Computed values

Compound & Space group & Case & experimental value & Theory & Calculated band gap [eV] \\
\hline
hexagonal Sm-Au-Sn compound SmAuSn & P6$_{3}$mc & - & - & r2SCAN+D3(BJ) & 0.0 \\
trigonal ordered SnS$_{1.5}$Se$_{0.5}$ & P3m1 & under 1.5 GPa pressure & - & HSE06@PBE & 1.2 \\
rhombohedral Al$_{5}$NP$_{2}$As$_{2}$ & R3m & - & - & GGA-PBE & 0.0 \\
scheelite SrWO4 & I41/a & at 8 GPa & - & r2SCAN meta-GGA & 4.9 \\
trigonal Li$_{2}$SbOF$_{5}$ & P3$_{1}$ & - & - & HSE06@PBE & 4.5 \\
hexagonal Hf$_{3}$Si$_{3}$N$_{8}$ & P$\bar{6}$ & - & - & r2SCAN meta-GGA & 2.8 \\
orthorhombic Zr$_{2}$CoRuNi$_{2}$Si$_{4}$ & C222 & - & - & GGA-PBE & 0.0 \\
Ge2BiGaTe5 & R3m & on the lattice of Ge2BiSbTe5 & - & r2SCAN+rVV10 & 0.0 \\
NbVN2 & Ama2 & - & - & DFT-LDA & 0.0 \\
monoclinic ordered PtPdGe$_{0.5}$Si$_{1.5}$ & Pm & under biaxial strain of -3% in the (001) plane & - & SCAN & 0.0 \\
α-GeTe & - & - & optical gap = 0.5 eV & HSE06 hybrid DFT & 0.9 \\
orthorhombic Pd$_{2}$Si (palladium silicide) & Pnnm & - & Pd2Si (P-62m): band gap = 0 eV (a metal, no gap) & AM05 & 0.0 \\
rutile-type SiO$_{2}$ & - & - & optical gap = 8.75 eV (single crystal, 290 K, optical absorption threshold) & PBE0@PBE & 8.4 \\
rhombohedral SnCSi$_{6}$ & R3m & +1.5% equibiaxial strain in (0001), other strain components zero & - & GFN1-xTB (tight binding) & 0.0 \\
orthorhombic ordered Ba$_{0.5}$Sr$_{0.5}$ZrO$_{3}$ & Amm2 & starting from the monoclinic Cm structure & - & r2SCAN meta-GGA & 3.7 \\
TaVN2 & P-6m2 & at 6 GPa & - & revTPSS & 0.0 \\